SnTaS$_2$ (#194) | r2SCAN | volume 21.0 Å³/atom [observed: volume 20.49 Å³/atom (diffraction)]
Ge$_5$Si$_3$S$_{16}$ (#1) | optB86b-vdW | volume 24.0 Å³/atom
BSF (Pnnm) | HSE06+D3 | volume 13.2 Å³/atom
Tl$_2$TeS (#69) | r2SCAN | volume 31.2 Å³/atom
Ba$_3$SbN (#194) | r2SCAN | volume 33.6 Å³/atom
CsVWO$_6$ (#9) | HSEsol | volume 14.2 Å³/atom
HfTaB2 (Amm2) | r2SCAN | volume 12.0 Å³/atom
Li$_3$MgHf$_8$Zr$_4$N$_{16}$ (#12) | r2SCAN | volume 11.2 Å³/atom
KIrAs (#129) | r2SCAN | volume 28.7 Å³/atom
delafossite CuTaN$_2$ (#166) | r2SCAN | volume 12.4 Å³/atom [observed: volume 12.38 Å³/atom (293 K, diffraction)]
AgInSi2Sb4 (I-42m) | r2SCAN+rVV10 | volume 29.7 Å³/atom
KLiCrO4 (Cc) | r2SCAN | volume 15.4 Å³/atom [observed: KLiCrO4 (Pna21): volume 15.01 Å³/atom (diffraction)]
NaAlSi$_5$ (#36) | r2SCAN+rVV10 | volume 20.1 Å³/atom
Mg3Te2Se (Imm2) | r2SCAN+rVV10 | volume 30.7 Å³/atom
Cu$_3$GeO$_4$ (#10) | r2SCANh | volume 10.9 Å³/atom
K2C8Br (R-3m) | r2SCAN | volume 17.2 Å³/atom